Simulation summary

Task: estimate the PBE result for a (11-20)-cut slab of nickel (thickness ~8 Å, Co replacing the outermost Ni atoms).
Answer: work function 4.35 eV

Q: What does LDA give for the (111) surface of L12 MnNi3 in Pm-3m (6.2 Å film)?
A: The work function is 4.88 eV.

Q: What does PBE give for iron palladium (11-20) in No. 166 (d<sub>slab</sub> = 4.1 Å)?
A: The work function is 4.50 eV.

Task: estimate the r2SCAN result for ruthenium metal (10-10) (d<sub>slab</sub> = 11.6 Å).
Answer: work function 4.80 eV
Experiment gives the (10-10) surface of Ru (P63/mmc) a work function of 4.6 eV (single crystal, (10-10) face, recommended from several methods).

Q: What does r2SCAN give for Al<sub>3</sub>Cu<sub>4</sub>AgPt<sub>2</sub> (010) in No. 8 (d<sub>slab</sub> = 8.4 Å)?
A: The work function is 4.63 eV.

Task: estimate the PBE result for IrSbS (100) in No. 31 (d<sub>slab</sub> = 11.5 Å).
Answer: work function 5.02 eV

Task: estimate the PBE result for Pd<sub>2</sub>Ag<sub>3</sub>LiH<sub>4</sub> (010) in No. 38 (d<sub>slab</sub> = 9.2 Å).
Answer: work function 4.49 eV

Q: What does r²SCAN+rVV10 give for I incorporated on the Te sublattice (I<sub>Te</sub>) in a sheet of hafnium silicon telluride (in-plane ε<sub>xx</sub> = ε<sub>yy</sub> = +0.5%, 1/8 substitution) (remark: doubtful)?
A: The work function is 4.71 eV.

Q: What does r2SCAN give for GaInN<sub>2</sub> (11-20) in No. 166 (d<sub>slab</sub> = 9.4 Å)?
A: The work function is 4.79 eV.

Q: What does PBEsol give for NiCoZrSi<sub>2</sub> (100) in No. 119 (d<sub>slab</sub> = 3.7 Å)?
A: The work function is 4.42 eV.

Task: estimate the HSE06 result for a (10-10)-cut slab of niobium mononitride (ca. 10 Å thick) (remark: doubtful: this k-mesh is coarse for a metal).
Answer: work function 3.55 eV

Q: What does PBE give for CuCo (11-20) in No. 187 (d<sub>slab</sub> = 8.7 Å)?
A: The work function is 4.46 eV.

Task: estimate the PBE+D3(BJ) result for a 2D slab of HfSeTe in No. 10 (2 monolayers).
Answer: work function 4.88 eV

Task: estimate the r2SCAN result for Ti<sub>4</sub>CN<sub>3</sub> (110) in No. 123 (d<sub>slab</sub> = 6.3 Å).
Answer: work function 3.01 eV

Task: estimate the PBEsol result for Al<sub>2</sub>NiRh (110) in No. 123 (d<sub>slab</sub> = 4.1 Å).
Answer: work function 4.86 eV

Q: What does PBEsol give for the (0001) surface of GaAs in R-3m (13.3 Å film)?
A: The work function is 4.08 eV.
When GaAs (F-43m) is measured, the work function is 4.7 eV.

Task: estimate the PBE result for Ca<sub>5</sub>Ba (010) in No. 12 (d<sub>slab</sub> = 12.0 Å).
Answer: work function 2.83 eV

Task: estimate the optB86b-vdW result for the (0001) surface of Rb3Bi in P63/mmc (17.4 Å film) (remark: doubtful).
Answer: work function 2.38 eV

Task: estimate the PBE result for InScN<sub>2</sub> (110) in No. 123 (d<sub>slab</sub> = 6.8 Å).
Answer: work function 3.79 eV

Q: What does r2SCAN give for the (100) surface of ZrTa5C6 in C2/m (4.8 Å film)?
A: The work function is 4.13 eV.

Task: estimate the rVV10 result for a 2D slab of graphite (carbon) in No. 194 (1-layer slab).
Answer: work function 4.28 eV
Experimentally, C (graphene, P63/mmc) has a work function of 4.6 eV (monolayer).

Task: estimate the vdW-DF-cx result for Co<sub>2</sub>PtSi<sub>6</sub> (001) in No. 71 (d<sub>slab</sub> = 5.8 Å).
Answer: work function 4.80 eV

Task: estimate the PBEsol result for CoNiS<sub>2</sub> (10-10) in No. 164 (d<sub>slab</sub> = 5.8 Å).
Answer: work function 5.37 eV

Task: estimate the PBE result for tantalum monocarbide (11-20) in No. 194 (d<sub>slab</sub> = 5.6 Å).
Answer: work function 4.01 eV
When TaC (Fm-3m) is measured, the work function is 3.8 eV.

Task: estimate the PBE result for the (010) surface of Co3NiCu in Imm2 (7.1 Å film).
Answer: work function 4.67 eV

Q: What does PBE give for iridium ditelluride (010) in No. 12 (d<sub>slab</sub> = 6.0 Å)?
A: The work function is 4.87 eV.
Experiment gives IrTe2 (P-3m1) a work function of 5.3 eV (single crystal, (001) face, 298 K, photoemission secondary-electron edge).

Task: estimate the PBEsol result for PdIrGe (100) in No. 129 (d<sub>slab</sub> = 7.8 Å).
Answer: work function 4.96 eV

Task: estimate the PBEsol result for platinum diarsenide (001) in No. 12 (d<sub>slab</sub> = 11.0 Å).
Answer: work function 4.67 eV

Task: estimate the PBEsol result for a (110)-cut slab of iron platinum (thickness ~8 Å, Mo replacing the outermost Fe atoms) (remark: doubtful).
Answer: work function 4.94 eV

Q: What does PBEsol give for a (001)-cut slab of nickel diarsenide (thickness ~9 Å, Co replacing the outermost Ni atoms)?
A: The work function is 4.81 eV.

Q: What does PBE give for rutile-type iridium dioxide (001) (d<sub>slab</sub> = 4.7 Å)?
A: The work function is 4.70 eV.

Task: estimate the WC result for SnCu<sub>3</sub> (0001) in No. 194 (d<sub>slab</sub> = 4.3 Å).
Answer: work function 4.46 eV